Computed values

| Formula | Symmetry | Case | Theory | Result | observed |
|---|---|---|---|---|---|
| cubic CaSc₂O₄ | Fd3̄m, No. 227 | hydrogen at an interstitial site, growth conditions giving the lowest defect formation energy | r2SCAN with HSE06 band edges | formation energy (charge +1, Fermi level at VBM) -1.58 eV; formation energy (charge -1, Fermi level at VBM) 6.30 eV | - |
| monoclinic CsSnCl3 | P21/c | (010) surface, ending in SnCl over Cl, Cl and 2 Cs, from the bulk band edges | r2SCAN+rVV10 | ionisation energy 6.25 eV | CsSnCl3 (Pm-3m): ionisation energy 6.44 eV (film, UPS aligned with DFT DOS) |